DFT results

With PET-OMAD-S (machine-learned potential), we obtain for Li2PtCd (F-43m) a bulk modulus K of 74 GPa.
Calculations on Hg3Bi2S2Cl8 (C2/m) (ε_biax = -1% in the (001) plane) with r²SCAN+D3(BJ) yield an average volume per atom of 26 Å³/atom. In the lab, unstrained Hg3Bi2S2Cl8 (C2/m) shows a volume of 26.40 Å³/atom (293 K, diffraction).
With MACE-MPA-0 (machine-learned potential), we obtain for Al4PAs2Sb (Pm) (+2.4% [001] uniaxial strain) an average volume per atom of 24 Å³/atom.
Calculations on Pb3Si2C3 (P3m1) with GGA-PBE yield a formation enthalpy of 0.9 eV per atom.
With PBE+D3(BJ), we obtain for W3MoSe8 (Imm2) (ε_biax = -3% in the (010) plane) a lattice parameter a of 3.182 Å, a unit-cell parameter b of 25.85 Å, a c-axis lattice parameter of 5.512 Å, a crystal density of 9.370 g/cm^3, an avg. NN distance r_NN of 2.517 Å and a shortest Mo–neighbor distance in the first coordination shell of 2.512 Å.
With MACE-MPA-0 (machine-learned potential), we obtain for rock-salt LaAs (remark: without LO-TO splitting) a top zone-centre optical mode of 120 cm-1.
With LDA, we obtain for In2ScBN4 (Cm) an effective mass of electrons of 0.19 m_0.
With GGA-PBE, we obtain for LuAlO3 (R3m) (ε_biax = -1% in the (0001) plane) a strain perpendicular to the (0001) plane of 1.008 %.
Calculations on Ti2Ta2NbCo5 (P4/mmm) (ε_biax = +1.5% in the (110) plane) with GGA-PBE (remark: doubtful) yield an elastic strain energy of 2.822 meV per atom.
With GGA-PBEsol, we obtain for WMo2Si6 (C222) (ε_biax = -1.5% in the (010) plane) an elastic strain energy of 10.28 meV per atom and a mean in-plane stress σ_∥ (positive = tensile) of -8.346 GPa.
With GGA-PBEsol, we obtain for awaruite (Ni3Fe) (ε_biax = +2.4% in the (001) plane) a net magnetization of 1.2 μB per atom. Experiment gives unstrained Ni3Fe (Cu3Au type, Pm-3m) a saturation moment per atom of 1.2 μB (ordered, approximate).
With LDA, we obtain for MnTe (P63/mmc) an average volume per atom of 21 Å³/atom. Experiment gives it a volume of 25.25 Å³/atom (diffraction).